Computed values

B2 thallous bromide, at the r2SCAN+rVV10 geometry / r2SCAN (remark: of the electrons alone, at long wavelengths) / RI: 2.38 / optical birefringence: 0.000; vs experimental value: refractive index 2.418 (at 589 nm)
trinickel diborate kotoite, structure optimized with r2SCAN+U / r2SCAN+U with independent particles and HSE06's gap, at 589 nm / RI: 1.89 / optical birefringence: 0.0366
GdFeO3 in Pnma / PBE (remark: of the electrons alone, at long wavelengths) / RI: 3.38 / optical birefringence: 0.168
double perovskite strontium yttrium tantalate / r2SCANh (remark: of the electrons alone, at long wavelengths) / RI: 1.97 / optical birefringence: 0.00928
dilithium tetraborate (Li2B4O7) in I41cd / LDA (remark: of the electrons alone, at long wavelengths) / RI: 1.64 / optical birefringence: 0.0594; vs experimental value: refractive index 1.554 (at 589 nm, least principal value), size of the birefringence 0.055 (at 1014 nm)
zinc(II) selenide (ZnSe) / LDA (remark: of the electrons alone, at long wavelengths) / RI: 2.74 / optical birefringence: 0.000; vs experimental value: refractive index 2.4 (mean value)
Bi4O3(BO3)2 in P21/c / B3LYP (remark: of the electrons alone, at long wavelengths) / RI: 2.14 / optical birefringence: 0.0562
rock-salt NaCl in Fm-3m / PBE+D3 (remark: of the electrons alone, at long wavelengths) / RI: 1.59 / optical birefringence: 0.000; vs experimental value: refractive index 1.544 (rocksalt, white light)
anglesite (lead sulphate) in Pnma / PBEsol (remark: of the electrons alone, at long wavelengths) / RI: 1.96 / optical birefringence: 0.0221; vs experimental value: refractive index 1.88 (anglesite, at 589 nm, birefringent), size of the birefringence 0.017 (anglesite, at 589 nm, gamma minus alpha)
T′-neodymium copper oxide / PBEsol+U (remark: of the electrons alone, at long wavelengths, on the crystal relaxed again in that, with a U of 7 eV on Cu) / RI: 2.63 / optical birefringence: 0.705
NaV2O5 in Pmmn / PBE (remark: of the electrons alone, at long wavelengths) / RI: 2.62 / optical birefringence: 1.35
rutile SnO2 in P42/mnm, on the r2SCAN structure / r2SCAN with spin-orbit coupling, by independent particles and with the shift to HSE06's gap, at long wavelengths / RI: 1.94 / optical birefringence: 0.0788; vs experimental value: refractive index 1.997 (tetragonal, 293 K), size of the birefringence 0.096 (cassiterite (tetragonal))
(NH4)6Sb4(SO4)3F12 in P3, at the r2SCAN+rVV10 geometry / r2SCAN (remark: of the electrons alone, at long wavelengths) / RI: 1.60 / optical birefringence: 0.00757
1:2 ordered perovskite barium magnesium niobium oxide / revPBE+D3 (remark: of the electrons alone, at long wavelengths) / RI: 2.20 / optical birefringence: 0.0389
wakefieldite (yttrium vanadate) / PBEsol (remark: of the electrons alone, at long wavelengths) / RI: 2.07 / optical birefringence: 0.210; vs experimental value: refractive index 2.1 (tetragonal, single crystal, average index), size of the birefringence 0.23 (tetragonal, single crystal, at 589 nm)
Be3Al2Si6O18 in P6/mcc / HSE06 (remark: of the electrons alone, at long wavelengths) / RI: 1.55 / optical birefringence: 0.00297; vs experimental value: refractive index 1.59 (beryl, at 589 nm, birefringent, single value), size of the birefringence 0.003 (at 589 nm, optically negative, refractometer)